First-principles data

inverse spinel MgGa2O4 (Imma), -2.4% uniaxial strain along [010], other dimensions held by HSE06@PBE -> computed VBM–CBM gap 4.7 eV
SnSi4C5 (P3m1), -3% uniaxial strain along [1-100], other dimensions held by optB88-vdW -> computed VBM–CBM gap 0.4 eV
HfSn2SiO8 (Cmm2) by HSE06@PBE -> computed VBM–CBM gap 3.8 eV
NaGeI₃ (R3m, #160) by GW (G0W0@PBE) -> computed VBM–CBM gap 1.8 eV
cubic germanium telluride by PBE0 -> computed VBM–CBM gap 1.1 eV [expt.: GeTe (R3m): optical gap 0.5 eV]
In₃AlN₄ (Pm, #6) by DFT (r2SCAN) -> computed VBM–CBM gap 0.7 eV
WCrO₆, 2D slab, lattice fixed to that of WMoO₆ by DFT-PBEsol (remark: doubtful) -> computed VBM–CBM gap 0.0 eV
lead scandium niobate (Pmm2, #25) by DFT-PBE -> computed VBM–CBM gap 2.3 eV [expt.: Pb2ScNbO6 (alloy, Pm-3m): band gap 3.2 eV (optical absorption edge)]
Ga₃AlN₄ (P4̄3m, #215), +2% (110) biaxial strain by HSE06@PBE -> computed VBM–CBM gap 3.4 eV [expt.: Ga3AlN4 (alloy, P63mc): band gap 3.95 eV (film, 106 nm, 300 K, spectroscopic ellipsometry)]
Ba₂Ti₂Se₃Te₃ (P6̄m2, #187) by DFT-PBEsol -> computed VBM–CBM gap 0.0 eV
MnBiSbTe₄, 2D slab, strained +3.6% along both in-plane axes by r²SCAN+rVV10 -> computed VBM–CBM gap 0.6 eV
HfTa₂V₄N₇ (C2/m, #12) by DFT-PBE -> computed VBM–CBM gap 0.0 eV